DFT results

## Co4PdPt (space group Cm), on the lattice of Co4PdNi
r2SCAN results
net magnetization: 1.33 Bohr magnetons per atom

## Hf4CrC2N3 (space group I4mm)
HSE06 results
remark: not the ground state
net magnetization: 0.28 Bohr magnetons per atom

## L10 NiPt (space group P4/mmm), +1.2% biaxial strain in the (100) plane
PBEsol results
net magnetization: 0.49 Bohr magnetons per atom
measured: unstrained Ni0.5Pt0.5 (alloy, Fm-3m): saturation moment per atom 0.22 μB (average moment per atom)

## IrCo8 (space group I4/mmm), at 12 GPa
r2SCAN results
net magnetization: 1.74 Bohr magnetons per atom

## Cd$_2$CrAl$_3$O$_8$ (cadmium chromium aluminum oxide) (space group R$\bar{3}$m, #166), sheared by +3.38% between the [11$\bar{2}$0] and [0001] axes
PBEsol+U results
net magnetization: 0.21 Bohr magnetons per atom

## VSTe (space group I2$_1$2$_1$2$_1$, #24)
LDA results
net magnetization: 0.32 Bohr magnetons per atom

## LuVNO (space group P4/mmm, #123)
TASK results
net magnetization: 0.00 Bohr magnetons per atom

## In2VF6 (space group C2/m), spins alternating (001) planes
BLYP results
net magnetization: 0.00 Bohr magnetons per atom

## Y$_4$FeRuCo$_2$ intermetallic (space group Pm, #6), (010)-plane biaxial strain: +1.5%
optB88-vdW results
net magnetization: 0.24 Bohr magnetons per atom

## Ti$_2$Mn$_2$Ir$_2$GaSi (space group C222, #21), 120° spiral magnetic order
PBEsol results
net magnetization: 0.00 Bohr magnetons per atom

## PtNi7 (space group P-6m2)
LDA results
net magnetization: 0.58 Bohr magnetons per atom

## Fe$_2$Rh$_8$Zn$_2$SnPb$_3$ (space group I4/mmm, #139), +1.6% strain applied along the [001] axis
PBEsol results
net magnetization: 0.49 Bohr magnetons per atom

## MgRhCo2C (space group P4/mmm)
LDA results
remark: doubtful: the smearing may have much effect on the result
net magnetization: 0.08 Bohr magnetons per atom

## MnWB (space group P4/mbm), on the lattice of MoWB
PBEsol+SOC results
net magnetization: 0.51 Bohr magnetons per atom

## RbCuMnTe$_2$ (rubidium copper manganese telluride) (space group I$\bar{4}$m2, #119), +2.4% strain applied along the [001] axis
HSE06 results
net magnetization: 1.00 Bohr magnetons per atom

## Fe6Al2O (space group Fm-3m), spins parallel
PBEsol+SOC results
net magnetization: 0.86 Bohr magnetons per atom

## Hf4CrN4 (space group I4/m), on the lattice of Hf4TiN4
PBEsol results
net magnetization: 0.02 Bohr magnetons per atom

## MnPd$_6$In intermetallic (space group P4/mmm, #123)
MS-B86bl results
net magnetization: 0.56 Bohr magnetons per atom

## Fe$_7$Ni intermetallic (space group Pmmm, #47), -2.25% biaxial strain parallel to (001), zero out-of-plane strain
LDA results
net magnetization: 2.09 Bohr magnetons per atom

## FePO (space group P21/c)
HSE06 results
net magnetization: 0.33 Bohr magnetons per atom

## CuMnO$_2$ (copper manganese oxide) (space group R$\bar{3}$m, #166)
vdW-DF-C09 results
net magnetization: 1.00 Bohr magnetons per atom

## MnO (space group Cm), at 2 GPa
BLYP results
net magnetization: 0.00 Bohr magnetons per atom

## Co$_3$PtNi$_2$ intermetallic (space group P2/m, #10)
HSE06 results
net magnetization: 1.36 Bohr magnetons per atom

## MnRhCoGe (manganese rhodium cobalt germanide) (space group F$\bar{4}$3m, #216), -1% strain applied along the [111] axis
PBEsol results
net magnetization: 1.25 Bohr magnetons per atom
measured: MnRhCoGe (LiMgPdSn-type (Y-type) cubic Heusler, F-43m): saturation moment per atom 1.225 μB (5 K, vibrating sample magnetometry up to 50 kOe)

## rock-salt CoO (space group Fm-3m), -0.8% biaxial strain in the (110) plane
LDA results
remark: not the ground state
net magnetization: 1.21 Bohr magnetons per atom

## UIrAl intermetallic (space group P$\bar{6}$2m, #189)
HSE06 results
net magnetization: 0.73 Bohr magnetons per atom
measured: saturation moment per atom 0.32 μB (magnetization)

## Mn$_2$Pd$_3$Ag$_4$Au$_2$ intermetallic (space group C2/m, #12), (001)-layered antiferromagnetic order
SCAN+rVV10 results
net magnetization: 0.00 Bohr magnetons per atom

## IrNi$_6$Ag intermetallic (space group P4/mmm, #123)
r2SCAN results
net magnetization: 0.68 Bohr magnetons per atom

## TiVO$_3$ (titanium vanadium oxide) (space group Pm$\bar{3}$m, #221)
PBEsol+U results
remark: not the ground state
net magnetization: 0.60 Bohr magnetons per atom

## Sc$_6$CrIr$_5$ intermetallic (space group Immm, #71), 1.5 GPa
r2SCAN results
net magnetization: 0.27 Bohr magnetons per atom

## GdCuSTe (space group R-3m), +1% uniaxial strain along [0001], other dimensions held
HSE06 results
net magnetization: 1.75 Bohr magnetons per atom

## GaMnRh$_2$ intermetallic (space group P4/mmm, #123)
MVS results
net magnetization: 1.12 Bohr magnetons per atom